Ru3NiGeSi3 in Pm / r2SCAN / density of states within about 0.2 eV of the Fermi level 0.385 states/eV per atom
trigonal ordered Hf₀.₆Zr₀.₄S₀.₆Se₁.₄ in P3m1, no. 156, -0.75% equibiaxial strain in (0001) / r2SCAN+D3(BJ) / energy relative to the unstrained cell 1.354 meV/atom / mean in-plane stress, positive in tension -1.188 GPa
wolframite-type nickel tungsten oxide, -1.2% [001] uniaxial strain / HSE06 / largest spin moment on one atom 1.727 μB; vs experiment: NiWO4 (P2/c): ordered moment = 2.25 μB (for Ni, by neutron diffraction, on a single crystal)
CrNbSe4, sheet / HSE03 / largest spin moment on one atom 3.073 μB
SrN2 in I4/mmm / PBEsol+D3(BJ) / volume 14.4 Å³/atom
orthorhombic Pd1 Si2 Ti1 in Pmn2₁, no. 31, +1% [001] uniaxial strain / PBE / density of states within about 0.2 eV of the Fermi level 0.413 states/eV per atom
ZnGeN2 in P3m1 / LDA (remark: doubtful: it includes the strain energy of another functional's geometry) / energy relative to the Ima2 structure -306.6 meV/atom
orthorhombic ordered In₀.₅Ga₀.₅As₀.₅P₀.₅ in Pmm2, no. 25 / PBEsol / computed band gap 0.26 eV
HfWSi4 in Amm2 / PBEsol / density of states within about 0.2 eV of the Fermi level 0.577 states/eV per atom
orthorhombic Bi1 Nb1 O6 Pb2 in Pmm2, no. 25 / LDA / computed smallest direct gap 1.788 eV
GaAs (gallium monoarsenide), -1% equibiaxial strain in (110) / GFN1-xTB (tight binding) / lowest optical phonon at the zone centre (negative if imaginary) 214.7 cm⁻¹
monoclinic Cr1 Hg2 O4 in C2/c, no. 15 / AM05 / hole mass (harmonic mean over directions) 0.600 m_e
ScNi2 in Fd-3m, -1% biaxial strain in the (001) plane / PBEsol / density of states within about 0.2 eV of the Fermi level 0.702 states/eV per atom / energy relative to the unstrained cell 1.867 meV/atom / mean in-plane stress, positive in tension -2.234 GPa
hexagonal Al5 Co2 in P6₃/mmc, no. 194, +0.8% equibiaxial strain in (0001) / PET-MAD-S 1.6 (machine-learned potential) / volume 13.6 Å³/atom; vs experiment: unstrained Al5 Co2 (P63/mmc): volume = 13.67 Å³/atom (diffraction)
rhombohedral ordered Na₀.₅Li₀.₅NbO₃ in R3, no. 146, -0.8% equibiaxial strain in (112̄0) / PET-OMAD-S+D3(BJ) (machine-learned potential) / energy relative to the unstrained cell 1.056 meV/atom / mean in-plane stress, positive in tension -1.924 GPa
orthorhombic Au2 Cu1 Sn3 in Cmc2₁, no. 36, +1% equibiaxial strain in (001) / PBE / lattice constant a 4.378 Å / lattice constant b 22.91 Å / lattice constant c 5.418 Å / density 9.944 g/cm³ / mean distance to the nearest neighbour 2.760 Å / shortest distance from Au to its first shell of neighbours 2.704 Å
orthorhombic ordered W₀.₇₅Mo₀.₂₅Se₂ in Imm2, no. 44, -3% [001] uniaxial strain / GFN1-xTB (tight binding) / hole mass (harmonic mean over directions) 1.267 m_e
rhombohedral FeSe (iron monoselenide) in R3̄m, no. 166 / SevenNet-0 (machine-learned potential) (remark: doubtful: it relaxed to a cell whose proportions differ from the given one's by over 8%) / volume 15.0 Å³/atom; vs experiment: FeSe (P4/nmm): volume = 19.65 Å³/atom (293 K, diffraction)
hexagonal Co3 Lu1 P2 in P6/mmm, no. 191 / PET-OMat-S (machine-learned potential) / shear modulus (Hill average) 86.85 GPa / Young's modulus (Hill average) 223.6 GPa / elastic constant C11 288.1 GPa / elastic constant C12 94.09 GPa / elastic constant C13 113.9 GPa / elastic constant C33 374.4 GPa
monoclinic ordered SnSe₀.₈₇₅Te₀.₁₂₅ in C2/m, no. 12 / r2SCAN / energy of formation -0.38 eV/atom
monoclinic Ag1 Br4 Sc1 in P2/m, no. 10 / GLLB-SC / computed smallest direct gap 3.247 eV
hexagonal Cu1 Ga2 In1 O4 in P6̄m2, no. 187 / MACE-MPA-0+D3(BJ) (machine-learned potential) / elastic constant C44 35.01 GPa / Poisson's ratio (Hill average) 0.312 / longitudinal speed of sound in a polycrystal 5.883 km/s / transverse speed of sound in a polycrystal 3.073 km/s / elastic Debye temperature 445.4 K
hexagonal Al₂CO (aluminium monoxycarbide) in P6̄m2, no. 187, at 9 GPa / r2SCAN (remark: without LO-TO splitting) / top optical phonon 822 cm-1
orthorhombic Mn1 O4 Pt1 in Cmmm, no. 65 / PET-OMat-S (machine-learned potential) / volume 10.7 Å³/atom
Al2O3 in R-3, +1.6% biaxial strain in the (0001) plane / rigid-ion Morse (force field) / energy relative to the unstrained cell 8.399 meV/atom / mean in-plane stress, positive in tension 9.513 GPa
In5GaP6 in P3m1, +1.5% uniaxial strain along [0001] / HSE06@PBE / computed band gap 1.18 eV
Ag2In in Amm2 / vdW-DF / density of states within about 0.2 eV of the Fermi level 0.321 states/eV per atom
trigonal Al10 Ta1 W1 in P312, no. 149, [112̄0] axis strained by +2.4%, remaining dimensions unchanged / r2SCAN / mean distance to the nearest neighbour 2.756 Å / shortest distance from Al to its first shell of neighbours 2.743 Å / longest distance from Al to its first shell of neighbours 2.915 Å
tetragonal ordered Hf₀.₇₅Ti₀.₂₅O₂ in I4̄2m, no. 121 / vdW-DF-cx / mean electron mass 2.92 m_e
trigonal Al1 B1 N3 Y1 in P3m1, no. 156 / MACE-MPA-0 (machine-learned potential) / volume 11.7 Å³/atom
trigonal ordered Cd₀.₂₅Mg₀.₇₅S₀.₇₅Te₀.₂₅ in P3m1, no. 156, -1% equibiaxial strain in (0001) / r2SCAN / strain normal to the (0001) plane 0.871 %
triclinic Se5 Te1 in P1, no. 1 / LDA (remark: doubtful: it includes the strain energy of another functional's geometry) / energy relative to the C2 order with 33% unlike pairs -7.765 meV/atom